crystal	symmetry	observed	method	remark	result
Mg2SnSiO6	Cm	-	SevenNet-l3i5 (machine-learned potential)	-	G_H 42.85 GPa; Hill-averaged Young's modulus 110.0 GPa; Poisson's ratio (Voigt–Reuss–Hill average) 0.284; longitudinal wave velocity of the polycrystalline aggregate 5.963 km s⁻¹; transverse sound velocity v_t of the polycrystalline aggregate 3.276 km s⁻¹; Debye temperature (elastic) 473.3 K
2H-GaSb	-	GaSb (F-43m): shear modulus = 34 GPa (polycrystal, 298 K); GaSb (sphalerite, F-43m): Young's modulus = 76 GPa	DFT-PBEsol	doubtful	G_H 27.35 GPa; Hill-averaged Young's modulus 69.37 GPa; C11 89.49 GPa; C12 38.11 GPa; C13 21.16 GPa; C33 108.7 GPa
Zn4ZrP2Bi2	P4/mmm	-	MACE-MPA-0 (machine-learned potential)	-	G_H 21.03 GPa; Hill-averaged Young's modulus 56.45 GPa; C11 85.96 GPa; C12 51.71 GPa; C13 42.54 GPa; C33 91.45 GPa
Hf3Nb2CN4	R-3m	-	PET-OMAD-S (machine-learned potential)	-	G_H 151.2 GPa; Hill-averaged Young's modulus 379.7 GPa; C11 450.5 GPa; C12 142.6 GPa; C13 184.9 GPa; C33 409.4 GPa
C15 CaAl2	-	Young's modulus = 85.5 GPa (nanoindentation), C11 = 97 GPa	PET-OMAD-S (machine-learned potential)	-	G_H 36.46 GPa; Hill-averaged Young's modulus 89.39 GPa; C11 103.8 GPa; C12 29.62 GPa; C44 36.07 GPa; Poisson's ratio (Voigt–Reuss–Hill average) 0.226
Ga3Al2As4Sb	R3m	-	PET-OMat-S (machine-learned potential)	-	G_H 36.45 GPa; Hill-averaged Young's modulus 90.70 GPa; C11 113.3 GPa; C12 35.16 GPa; C13 28.17 GPa; C33 122.2 GPa
Sc2InGaO6	Cm	-	SevenNet-0 (machine-learned potential)	-	G_H 44.18 GPa; Hill-averaged Young's modulus 118.8 GPa; Poisson's ratio (Voigt–Reuss–Hill average) 0.345; longitudinal wave velocity of the polycrystalline aggregate 6.310 km s⁻¹; transverse sound velocity v_t of the polycrystalline aggregate 3.068 km s⁻¹; Debye temperature (elastic) 435.3 K
Rh	Fm-3m	shear modulus = 150 GPa (298 K), Young's modulus = 386.4 GPa (fcc), C11 = 412.6 GPa (single crystal, 300 K), C12 = 194 GPa (single crystal), C44 = 184 GPa (single crystal)	PET-MAD-S 1.6 (machine-learned potential)	-	G_H 147.4 GPa; Hill-averaged Young's modulus 366.6 GPa; C11 388.3 GPa; C12 163.3 GPa; C44 176.7 GPa